HSE06 run on Ga3PAs2 [#20], (110) surface, t_film = 10.6 Å finished: calculated lowest direct bandgap = 1.663 eV
HSE06 run on SnZrO3 [#148], isolated sheet, 2-layer slab finished: calculated lowest direct bandgap = 4.124 eV
PBEsol run on PbSnSTe [Cm], (010) surface, 10.7 Å film finished: calculated lowest direct bandgap = 0.446 eV
HSE06 run on Al5PSb4 [#82] finished: calculated lowest direct bandgap = 2.135 eV, reciprocal of the direction-averaged inverse hole effective mass = 0.258 mₑ
HSEsol run on cassiterite (SnO2), (101) surface, t_film = 10.7 Å finished: calculated lowest direct bandgap = 2.231 eV; vs lab value: SnO2 (P42/mnm): band gap = 3.7 eV (n-type)
HSE06 run on Rb2TlBr3 [#71] finished: calculated lowest direct bandgap = 4.679 eV
HSEsol run on HfSbTe [#71], (100) surface, t_film = 3.8 Å finished: calculated lowest direct bandgap = 0.583 eV
HSE06 run on CsAgSnCl6 [#149], (11-20) surface, t_film = 6.8 Å finished: calculated lowest direct bandgap = 2.897 eV
HSE06 run on TlPO3 [#14], (001) surface, t_film = 12.1 Å finished: calculated lowest direct bandgap = 5.254 eV
HSE06+D3 run on ZrSe2 [#187] finished: calculated lowest direct bandgap = 1.743 eV; vs lab value: ZrSe2 (P-3m1): smallest direct gap = 1.61 eV
r2SCAN run on MgCdTe2 [#8], (010) surface, t_film = 11.4 Å finished: calculated lowest direct bandgap = 2.376 eV
HSE06 run on K2PbSnAs2 [#156], (11-20) surface, t_film = 10.5 Å finished: calculated lowest direct bandgap = 0.864 eV
HSE06@PBE run on GaAlN2 [#29], (100) surface, t_film = 13.6 Å finished: calculated lowest direct bandgap = 3.580 eV
HSEsol run on Mg2Zn3SSe4 [#8], (010) surface, t_film = 8.1 Å finished: calculated lowest direct bandgap = 3.278 eV
HISS+SOC run on Ba3Lu2O6 [I4/mmm] finished: calculated lowest direct bandgap = 4.510 eV
HSEsol+SOC run on MgTiIrGa [#216] finished: calculated lowest direct bandgap = 1.655 eV
r2SCAN+D3(BJ)-ATM run on Mg2GeSiN4 [#31], (110) surface, t_film = 8.4 Å finished: calculated lowest direct bandgap = 2.277 eV
HSE12 run on Na4SnSe4 [#114], (001) surface, t_film = 14.5 Å finished: calculated lowest direct bandgap = 2.856 eV
HISS run on CoAlCl6 [#5], isolated sheet, 3-layer slab finished: calculated lowest direct bandgap = 4.225 eV
HSEsol run on HfZrS3Se [#12] finished: calculated lowest direct bandgap = 1.518 eV, reciprocal of the direction-averaged inverse hole effective mass = 0.446 mₑ
LDA run on KBiO2 [C2/c] finished: calculated lowest direct bandgap = 1.838 eV
HSE06 run on SrBe2N2 [#140], (100) surface, t_film = 5.6 Å finished: calculated lowest direct bandgap = 2.285 eV
HSE12 run on MgIn2Se4 [#121], (101) surface, t_film = 5.2 Å finished: calculated lowest direct bandgap = 2.812 eV
HISS run on SrS3 [#41], (100) surface, t_film = 6.7 Å finished: calculated lowest direct bandgap = 2.747 eV
r2SCAN+D3(BJ) run on CsIrS2 [#194] finished: calculated lowest direct bandgap = 1.625 eV
HSE06 run on hexagonal YH3O3, (0001) surface, t_film = 8.7 Å finished: calculated lowest direct bandgap = 5.479 eV
PBEsol run on CsCuAs [#12], (010) surface, t_film = 6.2 Å (remark: doubtful: the gap is so narrow that the bands may be crossed or inverted) finished: calculated lowest direct bandgap = 0.120 eV
HSE06 run on InNbO4 [P2/c], (001) surface, 10.3 Å film finished: calculated lowest direct bandgap = 4.252 eV
TM run on Si2CGe [#42], (100) surface, t_film = 5.2 Å finished: calculated lowest direct bandgap = 0.298 eV
HSE06 run on Sr2Zr3O8 [C2/m], (110) surface, 5.6 Å film finished: calculated lowest direct bandgap = 5.073 eV
HISS run on Ba2MgP2 [Cmc21], (100) surface, 8.9 Å film finished: calculated lowest direct bandgap = 1.351 eV
HSEsol run on SnFBr [#11], isolated sheet, 2-layer slab finished: calculated lowest direct bandgap = 4.300 eV